DFT results

MgPtRhSc (P-42m) by DFT (LDA) => theoretical VBM–CBM gap 0.00 eV
ordered TiCo2Ga0.5Al0.5 (P4/mmm), P4/mmm-type order, 67% pairs of dissimilar atoms by DFT (r2SCAN) => lattice constant a 4.089 Å, unit cell dimension c 5.874 Å, mass density 7.239 g cm⁻³, mean nearest-neighbour distance 2.514 Å
CO2 (R-3c), 3 GPa by r2SCAN+D3(BJ) (remark: without LO-TO splitting) => highest-frequency Γ mode without LO–TO splitting 2426 cm⁻¹; vs observed: CO2 (alpha-CO2 (cubic), Pa-3): highest zone-centre phonon = 2344 cm⁻¹ (film, 65 K, infrared transmission spectroscopy)
Au4Ti (Pnma) by DFT (r2SCAN) => mean atomic volume 17.0 Å3/atom
Cu4Sb4Sr (I4/m) by PET-OMAD-S (machine-learned potential) => mean atomic volume 21.5 Å3/atom
C8H6I4 (P-1), 1.5 GPa by r2SCAN+D3(BJ) => hole effective mass mh* harmonically averaged over directions 0.954 m0
Au2Mg3Pt (P4/mmm) by DFT (r2SCAN) => lowest optical-branch frequency at the BZ center (negative for an imaginary mode) 58.81 cm⁻¹
Al6CoNi3Pt2 (Amm2) by DFT (LDA) => theoretical VBM–CBM gap 0.00 eV
BaCr3O4 (Cmmm) by DFT-PBEsol (remark: not the ground state) => formation enthalpy -1.66 eV atom⁻¹
Ca2CoPt3 (R-3m) by DFT-PBEsol (remark: not the ground state) => mean atomic volume 17.4 Å3/atom
In4Mn2Sc (I4/mmm) by PBEsol+DMFT => largest screened d-shell local moment in the paramagnetic phase 3.438 μ_B, maximum instantaneous local moment of a d shell 3.604 μ_B
kesterite Cu2S4SiZn by PET-OMat-S (machine-learned potential) => formation enthalpy -0.56 eV atom⁻¹